{"formula": "Sn3Zr2Se10", "sg": "#12", "xc": "PBE+D3(BJ)", "minimum first-shell distance around Se [Å]": 2.682, "d_max from Se to its first coordination shell [Å]": 2.787}
{"formula": "In4HfGeSi2O14", "sg": "Cm", "xc": "GGA-PBEsol", "formation energy per atom [eV atom⁻¹]": -2.2}
{"formula": "B3 ZnO", "experimental value": "ZnO (P63mc): volume = 11.90 Å³/atom (298 K, diffraction)", "xc": "GGA-PBEsol", "V/N [Å^3/atom]": 12}
{"formula": "ZrTa2C3", "sg": "#71", "xc": "GGA-PBEsol", "electronic DOS in a window of about ±0.2 eV centered on the Fermi energy [states/eV per atom]": 0.288}
{"formula": "HfZrO4", "sg": "#115", "case": "+2% (001) biaxial strain, out-of-plane dimension fixed", "xc": "GW (G₀W₀@PBEsol)", "calculated energy gap [eV]": 5.6}
{"formula": "Al3Cu3Ir2", "sg": "#187", "case": "at p = 2 GPa", "xc": "GGA-PBE", "volumetric strain [%]": -1.261}
{"formula": "alpha-AlLiO2", "sg": "#166", "experimental value": "AlLiO2 (P41212): volume = 10.43 Å³/atom (345 K, diffraction)", "xc": "DFT-LDA", "V/N [Å^3/atom]": 8}
{"formula": "BiSn2Ni3Cu", "sg": "#8", "xc": "revTPSS", "electronic DOS in a window of about ±0.2 eV centered on the Fermi energy [states/eV per atom]": 0.501}
{"formula": "W4Se7Te", "sg": "#156", "xc": "GGA-PBE", "direction-averaged hole mass m_h (harmonic mean) [m0]": 1.111}
{"formula": "wolframite-type ScTaO4", "sg": "P2/c", "xc": "GGA-PBEsol", "calculated energy gap [eV]": 4.1}
{"formula": "IrTiSr2O6", "sg": "#87", "xc": "MACE-MPA-0 (machine-learned potential)", "formation energy per atom [eV atom⁻¹]": -2.5}
{"formula": "ZnPdMn2", "sg": "#123", "case": "+2.4% (001) biaxial strain, out-of-plane dimension fixed", "xc": "GGA-PBE", "remark": "not the ground state", "average distance from each atom to its closest neighbor [Å]": 2.711, "minimum first-shell distance around Pd [Å]": 2.725, "d_max from Pd to its first coordination shell [Å]": 3.196}
{"formula": "ZrHf3O8", "sg": "#111", "case": "-1.5% equibiaxial strain in (001)", "xc": "r²SCAN", "remark": "doubtful", "energy difference ΔE with respect to the unstrained lattice [meV per atom]": 9.627}
{"formula": "Cd6S4SeTe", "sg": "P3m1", "xc": "GGA-PBEsol", "formation energy per atom [eV atom⁻¹]": -0.5}
{"formula": "HfZrTi2N4", "sg": "Cm", "case": "+3% uniaxial strain along [010]", "xc": "GGA-PBEsol", "lattice constant a [Å]": 10.17, "unit cell dimension b [Å]": 3.192, "lattice parameter c [Å]": 5.343, "calculated density [g/cc]": 8.183, "average distance from each atom to its closest neighbor [Å]": 2.136, "minimum first-shell distance around N [Å]": 2.101}
{"formula": "Pb2Cs2Cl3Br3", "sg": "#47", "experimental value": "CsPbBr1.5Cl1.5 (alloy, Pnma): band gap = 2.72 eV", "xc": "HSE06@PBE", "calculated energy gap [eV]": 2.1}
{"formula": "ScGaO3", "sg": "R3c", "case": "-2% uniaxial strain along [0001]", "xc": "GGA-PBE", "remark": "doubtful", "direction-averaged hole mass m_h (harmonic mean) [m0]": 2.012}
{"formula": "NdMg", "sg": "#123", "case": "-1% equibiaxial strain in (001)", "xc": "GGA-PBEsol", "remark": "doubtful: the cell may not be fully relaxed", "lattice parameter c [Å]": 3.975, "calculated density [g/cc]": 4.900, "average distance from each atom to its closest neighbor [Å]": 3.337, "minimum first-shell distance around Mg [Å]": 3.337, "d_max from Mg to its first coordination shell [Å]": 3.337, "strain perpendicular to the (001) plane [%]": 1.461}
{"formula": "Hf4Ni7Ge6", "sg": "Im-3m", "case": "+1.6% uniaxial strain along [001], other dimensions held", "xc": "r²SCAN", "electronic DOS in a window of about ±0.4 eV centered on the Fermi energy [states/eV per atom]": 0.727, "energy difference ΔE with respect to the unstrained lattice [meV per atom]": 2.610, "longitudinal stress in uniaxial tension (+) or compression (−) [GPa]": 3.821}
{"formula": "BiMgK", "sg": "#129", "case": "sheared by +1.5% between the [100] and [001] axes", "experimental value": "unstrained BiMgK (P4/nmm): band gap = 0.02 eV (single crystal, 5.2 K, scanning tunnelling spectroscopy)", "xc": "GGA-PBE", "calculated energy gap [eV]": 0.5}
{"formula": "Ga2PAs", "sg": "#8", "xc": "r²SCAN", "V/N [Å^3/atom]": 21}
{"formula": "Al3InPd2", "sg": "#42", "case": "in the Cu2InAl3 lattice", "xc": "optB88-vdW", "electronic DOS in a window of about ±0.2 eV centered on the Fermi energy [states/eV per atom]": 0.341}
{"formula": "corundum-type In2O3", "sg": "#167", "case": "+2% (0001) biaxial strain, out-of-plane dimension fixed", "xc": "PET-OMat-S (machine-learned potential)", "energy difference ΔE with respect to the unstrained lattice [meV per atom]": 12.18, "half-trace of the in-plane stress tensor (compression negative) [GPa]": 7.007}
{"formula": "AuInB2C2", "sg": "#164", "case": "in the LiAuB2C2 lattice", "xc": "rev-vdW-DF2", "average distance from each atom to its closest neighbor [Å]": 1.956, "average In-site bond length (12 nearest neighbors) [Å]": 2.833}